Calculated properties

At the PBE+U level, KNiP3O9 (space group R3) shows a unit-cell parameter a of 10.23 Å and a lattice constant c of 7.083 Å. Measurements on it find a = 10.076, c = 6.962 Å (diffraction).

At the WC level, C₃PbSi₂ (space group Imm2) shows an electron effective mass m* of 0.30 mₑ.